DFT results

Within rVV10, B2Cl3I3 (Pm) is found to have a formation energy per atom of -0.74 eV atom⁻¹.
TaRu5Si4 (P4/mmm) (-1.5% biaxial strain in the (110) plane) was studied in PBEsol+DMFT, where its maximum dynamically screened moment of a d shell in the paramagnetic state equals 0.047 μ_B, its largest unscreened (instantaneous) d-shell local moment equals 1.438 μ_B and its mass enhancement factor equals 1.060.
GePd2Si (P4mm) was studied in rSCAN (remark: doubtful), where its average vF equals 7.497 10⁵ m/s.
Ba3Mg4O7 (Immm) was studied in PBEsol, where its formation energy per atom equals -2.26 eV atom⁻¹.
Within HSE06, Rh2Ta3Ti (P4mm) is found to have a calculated energy band gap of 0.00 eV.
K3H2F (Immm) (at 4.5 GPa) was studied in LDA, where its mean atomic volume equals 16.4 Å³/atom.
As4GeMg2Si (I-4) was studied in PBEsol (remark: doubtful), where its average high-frequency dielectric constant equals 11.20 and its static refractive index n(0) averaged over directions equals 3.346.
Cu2Ge2LaY (P-3m1) was studied in r2SCAN, where its D(E) averaged from about 0.2 eV below to about 0.2 eV above EF equals 0.266 states/eV per atom, its direction-averaged Drude plasma frequency equals 2.333 eV, its Drude plasma frequency for light polarized in the basal plane equals 2.640 eV, its c-axis unscreened plasma energy equals 1.544 eV, its orientationally averaged ρλ figure of merit equals 40.87 10⁻¹⁶ Ω m² and its in-plane ρλ product equals 34.23 10⁻¹⁶ Ω m².
BiGaIn3P3 (Pmm2) was studied in HSE06, where its D(E) averaged from about 0.2 eV below to about 0.2 eV above EF equals 0.016 states/eV per atom.
hafnium silicate (I-4m2) was studied in r2SCAN (remark: without LO-TO splitting), where its ω_max(Γ) equals 811 1/cm. In experiments on HfSiO4 (I41/amd), the highest zone-centre phonon is 1018 cm⁻¹ (Raman spectroscopy).
As2GaIn3N2 (Cm) (+0.5% biaxial strain in the (010) plane) was studied in revM11, where its calculated energy band gap equals 4.13 eV.
Within r2SCAN+D3(BJ)-ATM, LuNb2O8Sc (Cm) is found to have an electron band mass of 1.09 m0.
As2Ca2CsK (P4mm) was studied in PBEsol, where its compression modulus equals 23 GPa.
Within MACE-MPA-0 (machine-learned potential), Ta4Ge3P (C2) is found to have a mean atomic volume of 17.0 Å³/atom.
CrCu8W (P2/m) was studied in HSE06, where its D(E) averaged from about 0.4 eV below to about 0.4 eV above EF equals 0.385 states/eV per atom and its highest phonon frequency at q = 0 for the cell used in the calculation equals 245.7 1/cm.
InGa3Al2N6 (Pmm2) was studied in PET-OMAD-S+D3(BJ) (machine-learned potential), where its mean atomic volume equals 11.5 Å³/atom.
Within HSE12s, InIrRhTi (I-4m2) is found to have a mean atomic volume of 15.3 Å³/atom.
Within AM05, AuCuZr4 (Cmmm) (remark: doubtful: it includes the strain energy of another functional's geometry) is found to have a formation energy per atom of -0.26 eV atom⁻¹.
Within HSE12s, BaLaAuO4 (I4mm) (remark: doubtful) is found to have a calculated smallest direct gap of 0.815 eV.
Cu2InSr2 (Immm) was studied in PET-OMat-S (machine-learned potential), where its mean atomic volume equals 26.0 Å³/atom.
Within r2SCAN, AgAuTeY2 (P-6m2) (at 1.5 GPa) (remark: without LO-TO splitting) is found to have an ω_max(Γ) of 201 1/cm.
CaZrTiPt2 (I-4m2) was studied in PET-OMAD-S (machine-learned potential), where its wavenumber of the lowest-lying optical phonon at the Brillouin zone centre (negative if imaginary) equals 96.41 1/cm.
Ni2Re (Cmcm) was studied in PBEsol (remark: without LO-TO splitting), where its ω_max(Γ) equals 283 1/cm.
Within HSE06+BSE, BaZnO2 (P3121) is found to have a n at 589 nm including e–h interaction of 2.058.